Compound & Space group & System & Theory & Remark & Result & experiment \\
\hline
GeSi9 & Cm & B substituting for Si (site 6 of 9), 11.1% B & r2SCAN meta-GGA & - & lattice constant a 12.48 Å; lattice constant b 3.710 Å; lattice constant c 9.224 Å; mean distance from the doped site to its 4 nearest neighbours 2.073 Å; change in volume per atom -8.756 % & - \\
ScV4N5 & P4/mmm & - & GGA-PBE & - & calculated band gap 0.00 eV & - \\
Ti2HfCN2 & Imm2 & neutral Ti-on-Hf antisite, 30-atom cell & GGA-PBEsol & - & density of states within about 0.4 eV of the Fermi level 0.345 states/eV per atom & - \\
Ti2AlC MAX phase & P63/mmc & (11-20) surface, 7.7 Å film & r2SCAN meta-GGA & doubtful: it includes the strain energy of another functional's geometry & surface energy 2.58 J/m² & - \\
VTaC2 & P4/mmm & - & r2SCAN meta-GGA & - & elastic Debye temperature 713.4 K & - \\
Bi3SbTe6 & Pm & nanosheet, N = 2 layers & r2SCAN+rVV10 & - & cleavage energy 0.30 J/m² & - \\
NbWS3Te & P3m1 & As substituting for S (site 2 of 3), 1 in 12 & GGA-PBE & doubtful: it includes the strain energy of another functional's geometry & substitution energy 1.61 eV & - \\
Pb & Fm-3m & - & RPBE & - & volume 33.8 Å³ per atom & volume = 30.33 Å³/atom (diffraction) \\
GaAlP2 & P-4m2 & neutral P vacancy (next to 4 Al), 32-atom cell & DFT-LDA & - & mean outward shift of the defect site's first shell of neighbours -0.212 Å; largest shift of a host atom 0.224 Å & - \\
Al5N3As2 & I-4m2 & (100) face, 7.1 Å thick layer & r2SCAN+rVV10 & - & calculated band gap 0.22 eV & - \\
TiVC2 & P4/mmm & neutral Ti vacancy defect (Va_Ti), relative to the pure elements, supercell of 32 atoms & r2SCAN meta-GGA & - & formation energy 7.06 eV & - \\
BSbO4 & I-4 & neutral Li in an interstitial position (Li_i), 24 atoms per supercell & r2SCAN meta-GGA & - & largest shift of a host atom 0.764 Å & - \\
In4Al4As3Sb5 & Cm & neutral In on the Sb site (InSb) (site 3 of 5), relative to the pure elements, supercell of 48 atoms & r2SCAN+D4 & doubtful: it includes the strain energy of another functional's geometry & formation energy 2.44 eV & - \\
HfTi2 & C2/m & (100) face, 15.9 Å thick layer & GGA-PBE & - & mean distance to the nearest neighbour 2.872 Å; distance between the film's outermost nuclei 15.11 Å; shortest distance between two atoms 2.808 Å & - \\
HfZrTiN3 & P3m1 & - & r2SCAN meta-GGA & - & lattice constant a 3.158 Å; lattice constant c 7.693 Å & - \\
Mg4CdZnO6 & P2/m & neutral O vacancy defect (VO) (site 3 of 4), relative to the pure elements, supercell of 24 atoms & r2SCAN meta-GGA & - & formation energy 7.32 eV & - \\
ilmenite nickel titanium oxide & R-3 & (0001) face, 18.1 Å thick layer & PET-OMat-S (machine-learned potential) & not the ground state & surface energy 1.74 J/m² & - \\
Bi2Sb2SeTe5 & - & neutral Bi vacancy defect (VBi) (next to 1 Se and 5 Te) in a sheet, relative to the pure elements, supercell of 20 atoms & GGA-PBE & doubtful: it includes the strain energy of another functional's geometry & formation energy 1.75 eV & - \\
SrSnO2 & P2_1/c & - & GGA-PBEsol & - & mean electron effective mass 0.66 electron masses & - \\
Zr2GeSiO8 & Pm & - & rigid-ion Morse (force field) & - & volume 10.8 Å³ per atom & - \\
GeSi5 & I-4m2 & neutral Ge vacancy defect (VGe), 30-atom cell, Ge-rich growth conditions & GGA-PBEsol & - & formation energy 3.32 eV & - \\
Al2GaP2As & Imm2 & (010) face, 7.9 Å thick layer & MACE-MPA-0 (machine-learned potential) & - & surface energy 0.71 J/m² & - \\
ordered NiGe0.25Si0.75 & Pm & - & GGA-PBE & doubtful: it includes the strain energy of another functional's geometry & formation energy -0.43 eV per atom & - \\
ordered Mg0.5Zn0.5F2 & Cmmm & neutral Mg vacancy defect (VMg), in-plane biaxial strain of -2%, (001)-oriented ({001} in the tetragonal setting), supercell size 24 atoms & GGA-PBEsol & doubtful & net spin moment of the cell 2 μB & - \\
ordered AlTe0.5Se0.5 & P-6m2 & - & PBE+D3(BJ) & - & volume 27.5 Å³ per atom & - \\
Nb4C2PS & P-6m2 & (11-20) face, 8.3 Å thick layer & PET-OMAD-S (machine-learned potential) & - & surface energy 2.31 J/m² & - \\
MnCo3 & P4/mmm & - & GGA-PBEsol & - & volume 11.0 Å³ per atom & - \\
AgCu2Sn & Pmmn & - & PET-MAD-S 1.6 (machine-learned potential) & without LO-TO splitting & highest zone-center phonon frequency 187 cm⁻¹ & - \\
1T-HfS2 & P-3m1 & sheet, 1 layer & SevenNet-0+D3(BJ) (machine-learned potential) & - & cleavage energy 0.42 J/m² & - \\
tungstic oxide & P-42_1m & N at the O position (NO) (next to 1 W), 4.17% N doping & GGA-PBE & doubtful: the cell isn't fully relaxed & net spin moment of the cell 1 μB; largest spin moment on one atom 0.457 μB & - \\
NiSn & Pnma & - & GGA-PBEsol & - & density of states within about 0.2 eV of the Fermi level 0.283 states/eV per atom & - \\
In2SiS & R3m & (11-20) face, 8.5 Å thick layer & DFT-LDA & - & surface energy 0.50 J/m² & - \\